Computed values

At the DFT (r2SCAN) level, Al2Pt9Ge [P-3m1] shows a DOS near EF (about ±0.4 eV) of 0.459 states/eV per atom.
At the DFT (r2SCAN) level, hcp Re [P63/mmc] (remark: doubtful) shows a mean carrier speed at the Fermi energy of 5.300 10⁵ m/s.
At the WC level, AgNaCl2 [P4/mmm] (+2.4% isotropic strain within the (110) plane) shows a theoretical Eg (direct) of 3.184 eV.
According to r2SCAN+rVV10, ordered GaSe0.5S0.5 [P-6m2] (-3.6% isotropic strain within the (0001) plane) (remark: doubtful: two programs disagree under rev-vdW-DF2) has a conduction-band effective mass of 0.45 m_e.
According to DFT (r2SCAN), Al2MnTe4 [Fmm2] has a theoretical bandgap energy of 1.01 eV.
At the PBE+rVV10L level, VMoS2Se2 [P-6m2] shows a DOS near EF (about ±0.2 eV) of 0.429 states/eV per atom, a DOS spin polarization near EF of -44.14 % and a max. atomic spin moment ms of 0.650 μ_B.
At the DFT (r2SCAN) level, SnGa8GeO16 [P-1] (-1% isotropic strain within the (010) plane) shows a volume per atom of 11.2 Å³/atom.
According to DFT (PBEsol), orthorhombic BaF2 has a volume per atom of 17.6 Å³/atom. In experiments on BaF2 (Fm-3m), the volume is 19.86 Å³/atom (diffraction).
According to DFT (PBEsol), In3Mg [Pm-3m] has a volume per atom of 23.8 Å³/atom.
According to GW (G₀W₀@PBE), InGaSSe [P3m1] has a theoretical Eg (direct) of 1.466 eV.
At the DFT (PBEsol) level, ordered Sn0.25Si0.75C [P-43m] (-1% isotropic strain within the (111) plane) (remark: without LO-TO splitting) shows a maximum zone-center phonon frequency (no LO-TO splitting) of 797 cm-1.
According to WC, ordered Zr0.5Ti0.5Si [Pmc21] has a DOS near EF (about ±0.2 eV) of 0.292 states/eV per atom.
At the WC level, NbP [P-6m2] (+1% isotropic strain within the (0001) plane) shows a DOS near EF (about ±0.2 eV) of 0.284 states/eV per atom and a mean carrier speed at the Fermi energy of 3.179 10⁵ m/s.
At the CHGNet 0.3.0 (machine-learned potential) level, rock-salt ZnS [Fm-3m] shows a speed of sound (longitudinal, polycrystalline) of 5.141 km s⁻¹, a transverse elastic wave velocity in the polycrystal of 2.501 km s⁻¹ and a Debye temperature from elastic constants of 327.1 K. Experimentally, ZnS (F-43m) has a transverse speed of sound of 2.776 km/s (295 K, Voigt-Reuss-Hill average of measured elastic constants). Experimentally, ZnS (cubic, F-43m) has a Debye temperature of 330 K. Experimentally, ZnS (β, F-43m) has a longitudinal speed of sound of 5.51 km/s.
According to MACE-MPA-0 (machine-learned potential), YGdH2O4 [Pm] (remark: without LO-TO splitting) has a maximum zone-center phonon frequency (no LO-TO splitting) of 3673 cm-1.
According to DFT (PBE), cubic Laves phase Co2Ta has a net magnetic moment μ of 0.24 μB per atom.
According to vdW-DF2, Zr2SrCaO6 [Amm2] (remark: doubtful: it includes the strain energy of another functional's geometry) has an E_form of -3.62 eV per atom.
According to DFT (r2SCAN), LaScO3 [P3m1] (at 2 GPa) has a volume per atom of 13.7 Å³/atom. In experiments on LaScO3 (Pnma) at ambient pressure, the volume is 13.31 Å³/atom (diffraction).
According to DFT (PBEsol), Mo4InS8 [F-43m] has a volume per atom of 18.1 Å³/atom.
According to DFT (PBEsol), ordered Hf0.5Ti0.5O2 [R-3m] has a volume per atom of 9.8 Å³/atom.
At the DFT (LDA) level, In3NPAs [P3m1] shows an E_form of -0.07 eV per atom.
According to hybrid DFT (HSE06), YSc2N3 [P21/m] has a theoretical bandgap energy of 0.95 eV.
According to DFT (PBEsol), β-Sb2O3 has a conduction-band effective mass of 0.52 m_e.
According to DFT (PBEsol), NbScO2 [R-3m] has a volume per atom of 10.7 Å³/atom.
At the DFT (LDA) level, CoLi2GeO4 [P2/m] ([010] axis strained uniaxially by +2%) shows a DOS near EF (about ±0.2 eV) of 0.460 states/eV per atom, a DOS spin polarization near EF of -84.52 % and a max. atomic spin moment ms of 2.518 μ_B.
At the SevenNet-0 (machine-learned potential) level, NbTiSr2O6 [P4/mmm] shows a Hill shear modulus of 79.07 GPa, a Young's modulus E in the Hill approximation of 204.6 GPa, an elastic stiffness constant C11 of 302.4 GPa, an elastic stiffness constant C12 of 97.50 GPa, an elastic stiffness constant C13 of 99.54 GPa and an elastic stiffness constant C33 of 287.8 GPa.
According to DFT (PBEsol), Au5Cl4Br [I4/mmm] has a volume per atom of 22.2 Å³/atom.
According to DFT (PBEsol), Ga5CoHf [P4/mmm] (cell parameters taken from YCoGa5) has a DOS near EF (about ±0.2 eV) of 0.419 states/eV per atom.
At the GFN1-xTB (tight binding) level, a sheet of ZrSe2 (εyy = +6%, other strain components zero, y in-plane and ⊥ shortest lattice vector) shows a theoretical bandgap energy of 0.62 eV.
According to hybrid DFT (HSE06), a sheet of ordered W0.5Mo0.5O3 has a theoretical bandgap energy of 2.50 eV.
At the DFT (PBE) level, ordered PbS0.75Te0.25 [P1] shows a density ρ of 7.533 g cm⁻³ and a nearest-neighbor distance averaged over all atoms of 3.024 Å.
According to MACE-MPA-0 (machine-learned potential), NiCo5Fe6 [Pmmm] (remark: without LO-TO splitting) has a maximum zone-center phonon frequency (no LO-TO splitting) of 265 cm-1.